Computed values

When MgZnO2 (alloy, P63mc) is measured, the band gap is 4.5 eV (film).
Task: estimate the LDA result for MgZnO<sub>2</sub> in P4/mmm.
Answer: calculated minimum direct band gap 2.863 eV

Q: What does HSE06 give for YScN<sub>2</sub> in P4/mmm?
A: The calculated minimum direct band gap is 1.017 eV.

Q: What does PBE give for the (11-20) GeSi<sub>3</sub> surface in P3m1 (7.7 Å film, hydrogen-capped)?
A: The calculated minimum direct band gap is 2.100 eV.

Q: What does r²SCAN give for the (11-20) surface of RbScO2 in P63/mmc (8.2 Å film)?
A: The calculated minimum direct band gap is 2.389 eV.

Task: estimate the LDA result for the (11-20) CdSnTe<sub>2</sub> surface in R-3m (8.9 Å film).
Answer: calculated minimum direct band gap 0.902 eV

Task: estimate the PBE result for the (010) Cs<sub>2</sub>HfS<sub>3</sub> surface in P2<sub>1</sub>/m (7.7 Å film).
Answer: calculated minimum direct band gap 2.628 eV

Task: estimate the HSE06@PBE result for a nanosheet of InGa<sub>3</sub>Se<sub>4</sub> in Cm (2 layers).
Answer: calculated minimum direct band gap 2.095 eV

Q: What does optB88-vdW give for GeSb2Te4 in R3m?
A: The calculated minimum direct band gap is 0.298 eV.

Q: What does HSE06 give for the (100) SrCaTi<sub>2</sub>O<sub>6</sub> surface in I-42m (5.4 Å film)?
A: The calculated minimum direct band gap is 4.935 eV.

Task: estimate the HSE06@PBE result for the (010) TaNbO<sub>5</sub> surface in P2<sub>1</sub>/m (7.7 Å film).
Answer: calculated minimum direct band gap 5.036 eV

Q: What does HSE06 give for the (001) B1 KH surface (11.2 Å film) (remark: doubtful: the cell, or its vacuum, may be too small for this result)?
A: The calculated minimum direct band gap is 4.379 eV.

When bulk CsCdBr3 (P63/mmc) is measured, the optical gap is 4.1 eV (experimental value quoted from earlier work).
Task: estimate the PBE result for the (10-10) surface of CsCdBr3 in P63/mmc (19.8 Å film).
Answer: calculated minimum direct band gap 2.975 eV